Compound & Symmetry & Case & measured & Theory & Remark & Average volume per atom [Å³/atom] \\
\hline
Cu1 Mn1 Te2 & P3̄m1 & - & - & PET-OMat-S (machine-learned potential) & - & 22 \\
Al2 Au1 Cu1 O4 & P6̄m2 & - & - & DFT (PBE) & - & 11 \\
Hg1 S2 Se2 Zn3 & P3m1 & - & - & DFT (LDA) & - & 22 \\
Ge4Si3C3 & R3m & at 3 GPa & - & GFN1-xTB (tight binding) & - & 16 \\
Mg1 O6 Pt1 Sr3 & R3̄c & +0.8% uniaxial deformation along [11̄00] & unstrained Mg1 O6 Pt1 Sr3 (R-3c): volume 13.56 Å³/atom (293 K, diffraction) & PET-MAD-S 1.6 (machine-learned potential) & - & 14 \\
hcp Pt & P63/mmc & +4.5% biaxial strain in the (0001) plane & unstrained Pt (Fm-3m): volume 15.09 Å³/atom (diffraction) & EAM (force field) & - & 15 \\
TiSiO4 & F-43m & - & - & r2SCAN+D3(BJ)-ATM & - & 20 \\
Cd5 Hg1 Se6 & Cm & -2.4% uniaxial deformation along [100] & - & SevenNet-l3i5+D3(BJ) (machine-learned potential) & - & 29 \\
Al1 Cu1 & P1̄ & +1% uniaxial deformation along [001] & unstrained Al1 Cu1 (C2/m): volume 14.03 Å³/atom (diffraction) & DFT (PBE) & - & 14 \\
Hf1 Se4 Zr1 & P2₁/c & - & - & DFT (PBE) & - & 26 \\
ZnS (zinc sulphide) & P6₃mc & +3% (0001) biaxial strain & unstrained ZnS (16-layer polytype, P63mc): volume 19.78 Å³/atom (diffraction) & SevenNet-l3i5 (machine-learned potential) & - & 21 \\
Hf1 O1 S3 Sn1 & Cm & - & - & DFT (PBE) & - & 22 \\
Ge1 N8 Si5 & Pm & +2% (001) biaxial strain & - & DFT (PBEsol) & - & 11 \\
C6 Cd1 & P6/mmm & - & - & PET-OMat-S (machine-learned potential) & - & 19 \\
Al2 O6 Pb1 Sn1 & P3̄m1 & - & - & DFT (PBE) & - & 13 \\
Ti4CoAlN2 & P-6m2 & at 1.5 GPa & - & PET-OMAD-S (machine-learned potential) & - & 12 \\
C2 Hf1 Si1 & P6₃mc & - & - & MACE-MPA-0 (machine-learned potential) & doubtful: it relaxed to a cell whose proportions differ from the given one's by over 8% & 13 \\
Ca1 Mg14 Nb1 & P6̄m2 & +1.6% (0001) biaxial strain & - & DFT (PBEsol) & - & 23 \\
C1 Ge3 Si4 & P4̄3m & - & - & SCAN & - & 18 \\
Au (gold) & C2/m & - & Au (Fm-3m): volume 16.88 Å³/atom (293 K, diffraction) & PET-OMat-S (machine-learned potential) & - & 18 \\
Al8 Co4 Hf1 & I4/mmm & - & - & MACE-MPA-0 (machine-learned potential) & - & 14 \\
Ge2BiSb3Te4Se4 & Cm & - & - & PET-OMAD-S (machine-learned potential) & - & 29 \\
Cd1 Mn1 Se1 Te1 & Cm & -1.5% (001) biaxial strain & - & DFT (PBEsol) & - & 29 \\
Co4 Ni1 Pt1 Ru2 & P2/m & +1.5% (010) biaxial strain & - & MACE-MPA-0 (machine-learned potential) & - & 13 \\
ErAgSn & F-43m & - & - & DFT (PBEsol) & - & 25 \\
Co2 Fe3 Mn1 & P3̄m1 & - & - & SevenNet-0 (machine-learned potential) & - & 11 \\
InOF (indium oxyfluoride) & Fddd & +0.75% (010) biaxial strain & unstrained InOF (Fddd): volume 12.48 Å³/atom (diffraction) & DFT (PBE) & - & 13 \\
TiO2 & Pnma & - & TiO2 (P42/mnm): volume 10.41 Å³/atom (diffraction) & Buckingham (force field) & - & 17 \\
O6 Sr2 Ti1 Zr1 & I4/m & -1.5% (110) biaxial strain & - & PET-OMat-S (machine-learned potential) & - & 13 \\
B1 In1 P2 & R3m & -2% (0001) biaxial strain & - & DFT (PBE) & - & 18 \\
S (sulfur) & C2/m & - & S (Fddd): volume 26.15 Å³/atom (293 K, diffraction) & PBE+D3(BJ) & - & 17 \\
Ba1 Ca1 O6 Zr2 & P4/mmm & pressurized to 5 GPa & - & DFT (PBE) & - & 14 \\